Computed values

At the r²SCAN level, rhombohedral LaKO2 (R-3m, rhombohedral) shows a static k value of 17.9.
At the r²SCAN level, cassiterite (tin(IV) oxide) shows a static k value of 11.1. In experiments on it, the static permittivity is 14 (cassiterite, natural mineral grains).
At the r²SCAN level, rhombohedral potassium metathioborate (KBS2) (R-3c, rhombohedral) shows a static k value of 6.2.
According to r²SCAN, Ba4Zr3O10 (I4/mmm) has a static k value of 40.9.
According to r2SCAN and HSE06, triclinic copper(II) orthoarsenate (Cu3(AsO4)2) (P-1, triclinic) has a static k value of 7.4.
According to r²SCAN, Y2WO6 (P2/c) has a static k value of 19.9.
According to r2SCAN and r2SCAN+rVV10, orthorhombic Au2BaSiS4 (I222, orthorhombic) has a static k value of 11.4.
According to r²SCAN, triclinic cadmium pyroborate (Cd2B2O5) (P-1, triclinic) has a static k value of 9.0.
At the r²SCAN level, rhombohedral Ca3Si9B36C (R3m, rhombohedral) shows a static k value of 10.7.
At the r²SCAN level, orthorhombic BeHgS2 (Pmn2_1, orthorhombic) shows a static k value of 13.2.
According to r²SCAN, monoclinic lithium triniobate (LiNb3O8) (Cm, monoclinic) has a static k value of 29.0. In experiments on LiNb3O8 (P21/c), the static permittivity is 34 (ceramic, at microwave frequency).
According to r²SCAN, YF3 (P-3c1) has a static k value of 13.8. When YF3 (Pnma) is measured, the static permittivity is 8.573 (along a, 295 K, polarized infrared reflectance).
At the r2SCAN and HSE06 level, olivine-type EuNaGeO4 shows a static k value of 9.2.
At the r2SCAN and r2SCAN+rVV10 level, triclinic AlInZnTe3Se (P1, triclinic) shows a static k value of 10.6.
According to r²SCAN, LaHfO2N (I212121) has a static k value of 43.1. Experimentally, LaHfO2N (Pnma) has a static permittivity of 30.
At the r2SCAN and r2SCAN+rVV10 level, Cu2CrSe4 (I-42m) shows a static k value of 11.7.
At the r2SCAN and r2SCAN+rVV10 level, orthorhombic plumbous oxide (PbO) (Pmn2_1, orthorhombic) shows a static k value of 33.9. Measurements on PbO (phase not stated) find a static permittivity of 25.9 (298 K).
At the r2SCAN+rVV10 and PBEsol+U level, orthorhombic MnBiSe2Br (Pnma, orthorhombic) shows a static k value of 26.5.
According to r²SCAN, MgNb4O10 (P1) has a static k value of 28.5.
At the r²SCAN level, orthorhombic SrYO4B (Pnma, orthorhombic) shows a static k value of 10.7.
At the r2SCAN and r2SCAN+rVV10 level, monoclinic N2TeSe2 (C2/m, monoclinic) shows a static k value of 71.9.
According to r2SCAN and r2SCAN+rVV10, triclinic AlCuCOCl4 (P-1, triclinic) has a static k value of 4.2.
According to r²SCAN, rhombohedral NTP (NaTi2(PO4)3) (R-3c, rhombohedral) has a static k value of 13.6.
At the r²SCAN level, KMoO3(IO3) (P21/c) shows a static k value of 12.1.